Calculated properties

Formula	Symmetry	System	lab value	Theory	Result
monoclinic MoSnTi<sub>2</sub>S<sub>8</sub>	C2/m, #12	+5.4% shear deformation between [010] and [100]	-	PBE+SOC	electronic DOS in a window of about ±0.4 eV centered on the Fermi energy 0.406 states/eV per atom
rhombohedral FeAgOS	R3m, #160	-	-	PBE	volume per atom 13.5 Å3/atom
monoclinic Au<sub>2</sub>Ni<sub>4</sub>Ge<sub>7</sub>	C2/m, #12	-	-	PBE	formation energy -0.18 eV atom⁻¹
rhombohedral AlGaO<sub>3</sub>	R3c, #161	+0.5% biaxial strain parallel to (0001)	AlGaO3 (alloy, R-3c): band gap = 6.45 eV (film, XPS energy-loss onset)	r2SCAN	computed electronic band gap 4.90 eV
tetragonal PtBe<sub>12</sub>	I4/mmm, #139	uniaxial strain ∥ [001]: +1.5%	-	CHGNet 0.3.0 (machine-learned potential)	energy relative to the unstrained structure 0.734 meV/atom; uniaxial stress (tension positive) 1.746 GPa
orthorhombic SnMgH<sub>3</sub>	Cmcm, #63	-	-	PBEsol	maximum distance from Sn to its first-shell neighbors 2.508 angstrom
cubic GaPdLi<sub>2</sub>	F-43m, #216	-	-	WC	density of states at the Fermi level 0.371 states/eV per atom; ⟨v<sub>F</sub>⟩ 8.413 10⁵ m/s
orthorhombic NbTa<sub>2</sub>VO<sub>8</sub>	Cmm2, #35	-1% biaxial strain parallel to (001)	-	LDA	computed electronic band gap 0.00 eV
trigonal Zn<sub>3</sub>Se<sub>2</sub>Te	P-3m1, #164	-	-	PET-OMat-S (machine-learned potential)	volume per atom 21.0 Å3/atom
cubic GaAuPtLi	F-43m, #216	-	-	PBEsol	electronic DOS in a window of about ±0.2 eV centered on the Fermi energy 0.327 states/eV per atom; ⟨v<sub>F</sub>⟩ 10.12 10⁵ m/s; C11 126.7 GPa; C12 139.2 GPa; C44 42.61 GPa
tetragonal GaHgSeTe	P4/mmm, #123	-	-	PBE	electronic DOS in a window of about ±0.2 eV centered on the Fermi energy 0.407 states/eV per atom; ⟨v<sub>F</sub>⟩ 7.986 10⁵ m/s
Sn3Si3N8	R3	-	-	PET-OMAD-S (machine-learned potential)	formation energy -0.35 eV atom⁻¹
L12 TiPt3	Pm-3m	+1% biaxial strain in the (110) plane	unstrained TiPt3 (Pm-3m): volume = 14.80 Å³/atom (diffraction)	PET-OMat-S (machine-learned potential)	volume per atom 15.5 Å3/atom
trigonal Mg<sub>2</sub>CaSb<sub>2</sub>	P-3m1, #164	uniaxial strain ∥ [1-100]: +1.2%	-	PBEsol	CBM effective mass 0.29 m_e
monoclinic BiLaBaCl<sub>8</sub>	C2, #5	+2% strain along [010], no Poisson relaxation	-	HSE06@PBE	computed electronic band gap 4.39 eV
rhombohedral Mg<sub>3</sub>Cd<sub>2</sub>S<sub>3</sub>Se<sub>2</sub>	R3m, #160	-	-	MACE-MPA-0 (machine-learned potential)	formation energy -1.05 eV atom⁻¹
orthorhombic CsGeI<sub>2</sub>Br	Pmmm, #47	at a pressure of 0.5 GPa	-	HSEsol	computed electronic band gap 2.05 eV
TaWS4	P-6m2	-	-	LDA	electronic DOS in a window of about ±0.2 eV centered on the Fermi energy 0.391 states/eV per atom
monoclinic Ge<sub>2</sub>Si<sub>3</sub>O<sub>10</sub>	C2, #5	+1% biaxial strain parallel to (001)	-	HSE06@PBE	computed E<sub>g</sub>^dir 6.240 eV
MgZnO2	Pm	-	MgZnO2 (alloy, P63mc): band gap = 4.5 eV (film)	HSE06@PBE	computed E<sub>g</sub>^dir 3.436 eV
monoclinic AlGa<sub>2</sub>InAs<sub>4</sub>	Cm, #8	-	-	r2SCAN	computed E<sub>g</sub>^dir 0.624 eV
monoclinic Ge<sub>2</sub>COS	Cc, #9	-1.5% biaxial strain parallel to (001)	-	MACE-MPA-0 (machine-learned potential)	volume per atom 17.3 Å3/atom
tetragonal GaP	I-4m2, #119	-	-	PET-MAD-S 1.6 (machine-learned potential)	E − E<sub>ZB</sub> 586.1 meV/atom
Al13Os4	C2/m	+2.4% shear strain between [001] and [010]	-	PBEsol	average nearest-neighbor distance 2.540 angstrom; shortest Al–neighbor distance in the first coordination shell 2.466 angstrom; maximum distance from Al to its first-shell neighbors 3.312 angstrom